* rhombohedral WSTe in R3m, no. 160, nanosheet, 4 layers thick: PBE+D3(BJ) ⟨d<sub>NN</sub>⟩ 2.521 Å, thickness d from the bottommost to the topmost atom 22.62 Å, average interlayer spacing 6.405 Å
* monoclinic In<sub>2</sub>GaAlO<sub>6</sub> in Cm, no. 8: r2SCAN effective mass of electrons 0.25 m_0
* tetragonal RuNiAl<sub>2</sub> in P4/mmm, no. 123, (110) facet, 6.3-Å-thick slab: LDA DOS near E<sub>F</sub> (about ±0.2 eV) 0.485 states/eV per atom
* L12 AgPt<sub>3</sub>: PBEsol DOS near E<sub>F</sub> (about ±0.2 eV) 0.909 states/eV per atom, ⟨v<sub>F</sub>⟩ 4.321 10⁵ m/s
* tetragonal NbCo<sub>2</sub>Al in P4/mmm, no. 123: r2SCAN DOS near E<sub>F</sub> (about ±0.2 eV) 0.678 states/eV per atom, ⟨v<sub>F</sub>⟩ 4.136 10⁵ m/s
* trigonal Ga<sub>8</sub>Te<sub>2</sub>Se<sub>3</sub>S<sub>3</sub> in P3m1, no. 156: r2SCAN+D4 (remark: doubtful: it includes the strain energy of another functional's geometry) heat of formation -0.62 eV atom⁻¹
* Mo3S4Te2, sheet: HSE06 theoretical largest gap near E<sub>F</sub> 2.181 eV, theoretical HOMO-LUMO gap 2.181 eV
* monoclinic La<sub>4</sub>Te<sub>3</sub>SO<sub>4</sub> in Cm, no. 8: MACE-MPA-0 (machine-learned potential) atomic volume 22.5 Å^3/atom
* trigonal Sn<sub>4</sub>Ge<sub>2</sub>Se<sub>3</sub>Te<sub>3</sub> in P3m1, no. 156, neutral Te vacancy (VTe) (site 3 of 3), relative to the pure elements, supercell of 36 atoms: TPSS (remark: doubtful: it includes the strain energy of another functional's geometry) E<sub>form</sub> 2.13 eV
* BiSb3Te6 in Cm: HSE06 theoretical largest gap near E<sub>F</sub> 0.240 eV, theoretical HOMO-LUMO gap 0.240 eV [measured: BiSb3Te6 (alloy, R-3m): band gap 0.17 eV (FTIR absorption edge)]
* beta-zirconium monosilicide: PBEsol DOS near E<sub>F</sub> (about ±0.2 eV) 0.276 states/eV per atom
* orthorhombic CoNiSi<sub>2</sub> in Pmm2, no. 25, (110) facet, 6.5-Å-thick slab: PBEsol DOS near E<sub>F</sub> (about ±0.2 eV) 0.628 states/eV per atom, maximum spin magnetic moment on a single atom 0.000 Bohr magnetons
* monoclinic Cd<sub>4</sub>S<sub>2</sub>TeSe in Pm, no. 6: GLLB-SC effective mass of electrons 0.12 m_0
* tetragonal TaMoN in P4/nmm, no. 129, (100) facet, 7.7-Å-thick slab: WC DOS near E<sub>F</sub> (about ±0.2 eV) 0.667 states/eV per atom
* ilmenite TiFeO<sub>3</sub>, (0001) facet, 9.2-Å-thick slab: HSEsol (remark: doubtful: this k-mesh is coarse for a metal) electron affinity χ 2.99 eV
* MgZnO2 in P3m1, (11-20) surface, 8.2 Å film: CHGNet 0.3.0 (machine-learned potential) surface energy 1.00 J/m²
* 1T-TiSe2 in P-3m1, sheet, 2 layers: PBE+D3(BJ) cleavage energy 0.59 J/m²
* chalcopyrite CdGeAs2 in I-42d: PBEsol atomic volume 25.0 Å^3/atom
* trigonal CdHgZnTe<sub>3</sub> in P3m1, no. 156, Ga replacing Cd (GaCd), site fraction 1/4: optB88-vdW (remark: doubtful: the moment doesn't fit the electron count, so bands are partly filled on this k-mesh) total spin magnetic moment of the cell 0.611 Bohr magnetons, maximum spin magnetic moment on a single atom 0.121 Bohr magnetons
* rhombohedral bismuth(III) selenide in R-3m, no. 166, nanosheet, 1L: r2SCAN+D3(BJ) electron affinity χ 4.93 eV
* monoclinic Bi<sub>2</sub>Sb<sub>4</sub>Te<sub>9</sub> in Cm, no. 8, nanosheet, 2 layers thick: PBEsol+D3(BJ) electron affinity χ 4.50 eV
* cubic cesium fluorosilicate in Fm-3m, no. 225, (110) facet, 6.3-Å-thick slab: PBE surface energy 0.18 J/m²
* B2 CoAl in Pm-3m: r2SCAN (remark: doubtful: it includes the strain energy of another functional's geometry) heat of formation -0.53 eV atom⁻¹ [measured: formation enthalpy -110 kJ/mol, or -0.56 eV/atom (thermochemical measurement)]
* rock-salt lead(II) sulfide: r2SCAN+rVV10 atomic volume 26.2 Å^3/atom [measured: volume 25.86 Å³/atom (120 K, diffraction)]